Computed values

ZrTiN2 (space group #123)
functional: r2SCAN
density of states within about 0.2 eV of the Fermi level: 0.413 states/eV per atom
mean Fermi velocity: 7.396 10⁵ m/s

InGaAl2O6 (space group #8), ε = +1.5% along [001], all other strain components zero
functional: LDA
remark: doubtful
hole mass (harmonic mean over directions): 1.101 m_e

Hf3ZrS8 (space group P-4m2)
functional: HSE06@PBE
theoretical smallest direct gap: 1.661 eV

W2SSe3 (space group #12), +3% biaxial strain parallel to (100)
functional: vdW-DF-cx
theoretical smallest direct gap: 1.275 eV

Ga2In2PAs3 (space group Cm)
functional: PBEsol
formation energy: -0.22 eV/atom

MnFe6Pt (space group P4/mmm)
functional: PET-OMat-S (machine-learned potential)
lowest optical phonon at the zone centre (negative if imaginary): 116.5 cm⁻¹

Ge2Sb2SeTe4 (space group #8)
functional: PBEsol
lattice constant a: 13.18 Å
lattice constant b: 5.952 Å
lattice constant c: 9.368 Å
density: 6.202 g/cm³
mean distance to the nearest neighbour: 2.798 Å
β of the conventional cell: 134.5 °

cubic potassium aluminate
functional: PET-OMat-S (machine-learned potential)
volume: 16.4 Å³/atom
experiment: KAlO2 (Pbca): volume = 14.35 Å³/atom (300 K, diffraction)

B2 AuZn (space group Pm-3m)
functional: PBEsol
volume: 15.3 Å³/atom
experiment: volume = 15.58 Å³/atom (diffraction)

CoRu2Si6 (space group #71)
functional: MACE-MPA-0 (machine-learned potential)
formation energy: -0.40 eV/atom

SnSrTi2O6 (space group P4mm)
functional: SevenNet-l3i5 (machine-learned potential)
remark: doubtful: it relaxed to a cell whose proportions differ from the given one's by over 8%
volume: 13.6 Å³/atom

Rb2TaNbO6 (space group #123)
functional: LDA
remark: doubtful
hole mass (harmonic mean over directions): 1.323 m_e